First-principles data

Crystal & Space group & System & Functional & Remark & Result & lab value \\
\hline
C$_{2}$H$_{3}$P & Cmc2$_{1}$ & under an applied pressure of 1.5 GPa & HSE06+D3 & - & lowest zone-center optical phonon frequency (negative if imaginary) 76.76 cm-1 & - \\
Sc$_{2}$LiGa$_{2}$ intermetallic & P4/mbm & - & DFT (PBEsol) & - & K$_{0}$ 66 GPa & - \\
Sc$_{2}$Ge$_{2}$O$_{7}$ & C2/m & under an applied pressure of 9 GPa & DFT (PBEsol) & - & theoretical energy gap 4.63 eV & - \\
Ti$_{2}$SiWC$_{4}$ & P3m1 & - & MACE-MPA-0 (machine-learned potential) & - & lowest zone-center optical phonon frequency (negative if imaginary) 76.13 cm-1 & - \\
Sn2GeSi & R-3m & - & PET-OMat-S (machine-learned potential) & - & C$_{44}$ 23.82 GPa; Poisson's ratio (Voigt–Reuss–Hill average) 0.265; empirically estimated Vickers hardness 3.900 GPa; longitudinal wave velocity of the polycrystalline aggregate 4.081 km s⁻¹; speed of sound (shear waves, polycrystal) 2.309 km s⁻¹; Debye temperature derived from elastic moduli 248.9 K & - \\
barium lead zirconium oxide (BaPbZr$_{2}$O$_{6}$) & Amm2 & - & MACE-MPA-0 (machine-learned potential) & - & E$_{form}$ -2.98 eV atom⁻¹ & - \\
silver bismuth selenide (Ag$_{3}$BiSe$_{4}$) & I$\bar{4}$2m & - & DFT (r2SCAN) & - & density 6.227 g/cm^3; mean NN distance 2.625 Å; lattice parameter a 6.106 Å; lattice constant c 12.14 Å; minimum nearest-neighbour distance for Bi 2.713 Å & - \\
CI$_{3}$F$_{3}$Si & C2/m & under an applied pressure of 4.5 GPa & DD-RSH-CAM & - & theoretical energy gap 4.64 eV & - \\
C$_{18}$Br$_{6}$ & Fdd2 & under an applied pressure of 3 GPa & rVV10 & without LO-TO splitting & highest optical phonon frequency at Γ 2165 cm-1 & - \\
Cd$_{3}$MnS$_{2}$Se$_{2}$ & R$\bar{3}$m & - & DFT (r2SCAN) & - & degree of spin polarisation around E$_{F}$ 71.36 %; largest atomic spin magnetic moment 4.375 μ_B & - \\
BaHTeI & P6$_{3}$mc & - & DFT (LDA) & doubtful: it relaxed to a cell whose proportions differ from the given one's by over 8% & E$_{form}$ -1.26 eV atom⁻¹ & - \\
MgSr intermetallic & Pm$\bar{3}$m & - & DFT (r2SCAN) & doubtful & Poisson's ratio (Voigt–Reuss–Hill average) 0.239 & - \\
vanadium nickel silicide (VNiSi) & P6$_{3}$/mmc & - & DFT (PBEsol) & without LO-TO splitting & highest optical phonon frequency at Γ 410 cm-1 & - \\
copper chloride (CuCl$_{2}$) & - & 2D sheet, uniaxial strain of +1.2% in the sheet plane, transverse to the shortest primitive vector & r2SCAN+D4 & - & largest atomic spin magnetic moment 0.550 μ_B & - \\
Rb3CrTe4 & I-43m & - & r2SCAN+rVV10 & - & net magnetic moment μ 0.12 μB/atom & - \\
NICl$_{6}$ & P$\bar{4}$2$_{1}$m & - & rev-vdW-DF2 & - & electron effective mass 1.55 mₑ & - \\
CrNi3 & I4/mmm & - & DFT (PBEsol) & - & density 8.974 g/cm^3; mean NN distance 2.446 Å; lattice parameter a 3.459 Å; lattice constant c 7.056 Å; ⟨d$_{NN}$⟩ (Ni site, 12-fold coordination) 2.462 Å & - \\
PbSn2Be2Te5 & I4mm & - & evGW0@r2SCAN & doubtful: the gap is so narrow that the bands may be crossed or inverted & theoretical energy gap 0.10 eV & - \\
Zr3Ti3CN2 & P31m & - & PBEsol+DMFT & - & largest long-lived d-shell local moment in the paramagnetic state 0.153 μ_B; largest instantaneous d-electron local moment 1.543 μ_B; quasiparticle mass renormalisation 1.102 & - \\
zirconium boride (Zr$_{2}$B$_{3}$) & Cmcm & uniaxially strained by -1% along [001] & PET-OMAD-S (machine-learned potential) & - & elastic strain energy 1.591 meV/atom; axial stress under uniaxial loading (tensile positive) -4.442 GPa & - \\
hexagonal TaSi$_{2}$ & - & uniaxially strained by -1% along [11$\bar{2}$0] & DFT (r2SCAN) & - & atomic volume 14.3 Å³/atom & unstrained TaSi2 (P6422): volume = 14.47 Å³/atom (diffraction) \\
Cr2Ru3Sn & P4/mmm & on the lattice of Cr2Ru3Al & DFT (PBEsol) & - & mean NN distance 2.520 Å; ⟨d$_{NN}$⟩ (Sn site, 14-fold coordination) 2.822 Å & - \\
HfZr3P4 & P-6m2 & P-6m2 order with 15% unlike pairs & PET-OMat-S (machine-learned potential) & - & atomic volume 18.6 Å³/atom & - \\
IrRh$_{3}$Ni$_{12}$ intermetallic & Imm2 & - & DFT (r2SCAN) & - & E$_{form}$ 0.30 eV atom⁻¹ & - \\
palladium platinum nickel boride (PdPtNi$_{4}$B$_{2}$) & Amm2 & (001) biaxial strain, ε$_{∥}$ = +1.6%, ε$_{⊥}$ = 0 & DFT (r2SCAN) & - & mean NN distance 2.106 Å; shortest Ni–X distance (X in the first shell) 2.048 Å; longest Ni bond length in the first coordination shell 2.062 Å & - \\
silver gold aluminum oxide (AgAu$_{3}$Al$_{4}$O$_{8}$) & R$\bar{3}$m & - & DFT (PBEsol) & - & C$_{13}$ 94.98 GPa; C$_{33}$ 503.9 GPa; C$_{44}$ 33.17 GPa; Poisson's ratio (Voigt–Reuss–Hill average) 0.322; longitudinal wave velocity of the polycrystalline aggregate 5.696 km s⁻¹; speed of sound (shear waves, polycrystal) 2.920 km s⁻¹ & - \\
Nb$_{6}$GaSn intermetallic & Pm$\bar{3}$ & fixed Nb$_{6}$GaGe cell & hybrid DFT (HSE06) & - & density of states N(E) averaged over approximately E$_{F}$ ± 0.2 eV 0.921 states/eV per atom & - \\
Al$_{2}$Te$_{2}$S$_{3}$ & C2/m & - & MACE-MPA-0+D3(BJ) (machine-learned potential) & - & E$_{form}$ -0.58 eV atom⁻¹ & - \\
NbAu$_{2}$Co intermetallic & P4/mmm & fixed NbIr$_{2}$Co cell & DFT (r2SCAN) & doubtful & K$_{0}$ 325 GPa & - \\
CaO$_{6}$Br$_{2}$ & C2/c & - & AM05 & - & E$_{form}$ -0.74 eV atom⁻¹ & CaO6Br2 (phase not stated): formation enthalpy = -171.8 kcal/mol \\
platinum gold oxide (PtAuO$_{2}$) & P2/m & uniaxial strain ∥ [001]: -3%, transverse dimensions constant & DFT (r2SCAN) & - & mean NN distance 2.071 Å; shortest Au–X distance (X in the first shell) 1.998 Å; longest Au bond length in the first coordination shell 3.332 Å & - \\
Rh$_{3}$Ni$_{5}$ intermetallic & I$\bar{4}$m2 & - & DFT (r2SCAN) & - & net magnetic moment μ 0.94 μB/atom & - \\